Computed values

GGA-PBE predicts that Ag5Eu (P6/mmm) ((0001) in-plane biaxial strain of +1%) has a strain normal to the (0001) plane of -0.816 %.
r²SCAN+D3(BJ)-ATM predicts that PdK2C2 (P-3m1) has a volume of 23.4 Å³/atom.
PBEsol+SOC gives ZrN (P63/mmc) (under uniaxial strain of -0.5% in the [0001] direction) a density of states within about 0.2 eV of the Fermi level of 0.362 states/eV per atom and a mean Fermi velocity of 4.651 10⁵ m/s.
MACE-MPA-0 (machine-learned potential) gives RuIrO4 (Cmmm) (-2.25% biaxial strain in the (100) plane) an energy relative to the unstrained cell of 19.08 meV/atom and a mean in-plane stress, positive in tension of -12.98 GPa.
vdW-DF gives Ta2LiAgO6 (Cmmm) (at 6 GPa) a hole mass (harmonic mean over directions) of 0.842 m_e.
GGA-PBEsol predicts that SnRbCsF6 (P3m1) ((10-10) in-plane biaxial strain of +2%) has a volume of 18.5 Å³/atom.
GGA-PBE predicts that HfAl2SnO6 (P4/mmm) has a mean electron effective mass of 0.48 m_e.
SevenNet-l3i5 (machine-learned potential) gives filled skutterudite Fe4NaSb12 ((001) in-plane biaxial strain of +1.5%) an energy relative to the unstrained cell of 4.730 meV/atom and a mean in-plane stress, positive in tension of 2.142 GPa.
MACE-MPA-0 (machine-learned potential) gives Co6Zn2BN (P4/mmm) a formation energy of -0.06 eV/atom.
GGA-PBE predicts that Zn3P2 (Ia-3) ((001) in-plane biaxial strain of +3%) has a volume of 19.4 Å³/atom. Experiment gives unstrained Zn3P2 (P42/nmc) a volume of 18.59 Å³/atom (diffraction).
HSE06 gives TiSiC2 (P63mc) (under uniaxial strain of -4.5% in the [1-100] direction) a calculated band gap of 1.59 eV.
GGA-PBEsol predicts that CoFeMn2 (P4/mmm) has a formation energy of 0.07 eV/atom.
GGA-PBE predicts that VZrSr2O6 (P4/mmm) ((001) in-plane biaxial strain of +1.5%) has a density of states at the Fermi level of 0.261 states/eV per atom, a spin polarisation near the Fermi level of 100 %, a largest spin moment on one atom of 0.772 μB, an energy relative to the unstrained cell of 5.962 meV/atom and a mean in-plane stress, positive in tension of 4.811 GPa.
GGA-PBEsol gives Li5TaO5 (C2/m) (+1.6% uniaxial strain along [100]) (remark: doubtful) a mean electron effective mass of 0.96 m_e.
HSE06@PBE predicts that ordered Ge0.5Sn0.5O2 (P-4m2) has a calculated smallest direct gap of 2.164 eV.
GFN1-xTB (tight binding) predicts that γ-CuBr (F-43m) has a calculated smallest direct gap of 2.183 eV. In the lab, CuBr (F-43m) shows a band gap of 3.07 eV (1.6 K).
WC gives Li3TlH8N4 (I-4) a calculated smallest direct gap of 1.699 eV.
HSE06@PBE gives In2GaAlO6 (Cm) a calculated band gap of 3.03 eV.
GGA-PBEsol gives Pb2SrSi2 (P-3m1) a density of 6.633 g/cm³, a mean distance to the nearest neighbour of 2.900 Å, a lattice constant a of 4.817 Å, a lattice constant c of 6.955 Å and a mean distance from the Pb site to its 4 nearest neighbours of 2.860 Å.
HSE06@PBE predicts that ordered Mg0.25Zn0.75Te (I-42m) (ε = +1.6% along [110], all other strain components zero) has a calculated smallest direct gap of 2.199 eV. When unstrained Mg0.25Zn0.75Te (alloy, F-43m) is measured, the band gap is 2.4 eV (UV-vis-NIR transmittance).
GFN1-xTB (tight binding) predicts that B6N5P (P-62m) (at 3 GPa) has a calculated smallest direct gap of 0.620 eV.
GGA-PBEsol predicts that Sn2KRbO3 (R-3m) (remark: without LO-TO splitting) has a highest zone-center phonon frequency of 679 cm-1.
GGA-PBE gives MoZrN2 (P-3m1) ((11-20) in-plane biaxial strain of +1.5%) a density of states within about 0.2 eV of the Fermi level of 0.317 states/eV per atom, an energy relative to the unstrained cell of 9.177 meV/atom and a mean in-plane stress, positive in tension of 8.793 GPa.
HSE06@PBE gives ordered W0.5Mo0.5Te2 (P-3m1) a calculated smallest direct gap of 1.453 eV.